Computed values

rev-vdW-DF2 predicts that hafnium indium carbide MAX phase has a volume of 17.5 A^3/atom.
r²SCAN gives Cr5Si3 (space group I4/mcm, #140) a volume of 12.2 A^3/atom. When it is measured, the volume is 12.18 Å³/atom (diffraction).
r²SCAN predicts that ferruccite (sodium borofluoride) (space group Cmcm, #63) has a volume of 11.5 A^3/atom. As measured, it has a volume of 12.11 Å³/atom (diffraction).
GGA-PBE gives AgAlTe2 (space group I-42d) a volume of 31.4 A^3/atom. In the lab, it shows a volume of 29.31 Å³/atom (diffraction).
HSE predicts that erlichmanite (osmium(IV) sulfide) has a volume of 14.7 A^3/atom. Experiment gives it a volume of 14.79 Å³/atom (diffraction).
HSE gives HgIn2S4 (space group Fd-3m) a volume of 23.3 A^3/atom. Experimentally, HgIn2S4 (Fd-3m) has a volume of 22.57 Å³/atom (diffraction).
r²SCAN+rVV10 predicts that tetragonal CsAuI3 perovskite (space group I4/mmm) has a volume of 40.5 A^3/atom. When it is measured, the volume is 41.49 Å³/atom (297 K, diffraction).
GGA-PBEsol predicts that Cu2La (space group P6/mmm, #191) has a volume of 19.8 A^3/atom. Experiment gives it a volume of 20.81 Å³/atom (diffraction).
vdW-DF-cx gives indium trichloride (InCl3) (space group C2/m, #12) a volume of 27.2 A^3/atom.
r²SCAN gives lithium triniobate (LiNb3O8) (space group P2_1/c, #14) a volume of 11.5 A^3/atom. Experimentally, it has a volume of 11.39 Å³/atom (diffraction).
r²SCAN+rVV10 predicts that orthorhombic Ag8SiS6 (remark: it relaxed far from the starting structure) has a volume of 19.3 A^3/atom. In the lab, Ag8SiS6 (Pna21) shows a volume of 19.59 Å³/atom (diffraction).
PBE+D3 predicts that PdCrO2 (space group R-3m) has a volume of 11.0 A^3/atom.
r²SCAN+D4 predicts that Ga4Pb4GeS12 (space group P-42_1c, #114) has a volume of 23.9 A^3/atom. Experimentally, Ga4Pb4GeS12 (P-421c) has a volume of 23.43 Å³/atom (293 K, diffraction).
vdW-DF2 predicts that C15 ZrFe2 (space group Fd-3m) has a volume of 15.3 A^3/atom. When it is measured, the volume is 14.83 Å³/atom (diffraction).
PBE0 gives Fe3P (space group I-4) a volume of 12.6 A^3/atom.
MS2 gives L12 Au3Pd a volume of 16.3 A^3/atom.